Computed values

WMoAl10 (P312, #149), Ga on the Al site (site 5 of 5), 1 in every 30 substituted; DFT-PBE; a-axis length: 4.921 Å; length of lattice vector c: 8.876 Å; doped-site bond distance d_avg, averaged over the 12 nearest neighbours: 2.800 Å; ΔV/V (per-atom volumes): 0.075 %
MgZn3O4 (010) (Cm, #8), 8.1 Å thin film; optB88-vdW; theoretical Eg: 1.74 eV [experiment: Mg0.25Zn0.75O (alloy, wurtzite, P63mc): band gap = 3.8 eV (film, 300 K, optical absorption)]
MnCoPd2 (110) (Pmmm, #47), 8.9 Å thin film; DFT-PBE; surface energy γ: 1.46 J/m^2
VWMoSi6 (100) (Fmm2, #42), 9.0 Å thin film; DFT-PBEsol; electronic DOS in a window of about ±0.2 eV centered on the Fermi energy: 0.701 states/eV per atom
LiCa2Mg (Fm-3m), Cu substituting for Li, 1 in 8; DFT-PBE; a-axis length: 7.903 Å; doped-site bond distance d_avg, averaged over the 8 nearest neighbours: 3.269 Å; ΔV/V (per-atom volumes): -1.884 %
NiGa2S4, neutral Ni vacancy defect in a sheet, 28-atom simulation cell; DFT-PBE; net spin magnetic moment per cell: 4 Bohr magnetons; maximum spin magnetic moment on a single atom: 0.885 Bohr magnetons
NiCo2SiGe (11-20) (P3m1, #156), 7.6 Å thin film; DFT-PBEsol; theoretical Eg: 0.00 eV
Si2N2O (Cmc21, #36), neutral interstitial Cu atom, 30-atom cell, chemical potentials of the pure elements; WC (remark: doubtful: it includes the strain energy of another functional's geometry); defect formation enthalpy ΔHf: 4.03 eV
TiVSi4 (001) (P2/c, #13), 5.8 Å thin film; MACE-MPA-0 (machine-learned potential); surface energy γ: 1.89 J/m^2
MnNi2 (110) (I4/mmm, #139), 7.5 Å thin film; DFT-PBE; net magnetic moment μ: 1.62 μ_B/atom
1T-FeCl2 (P-3m1), sheet, 2 layers; rev-vdW-DF2; mean nearest-neighbour (NN) spacing: 2.450 Å; vertical height h between the lowest and highest atoms: 8.695 Å; average interlayer distance d: 5.872 Å
delafossite CuInO2 (10-10), 4.8 Å thin film; PBE+D3(BJ); work function φ: 5.24 eV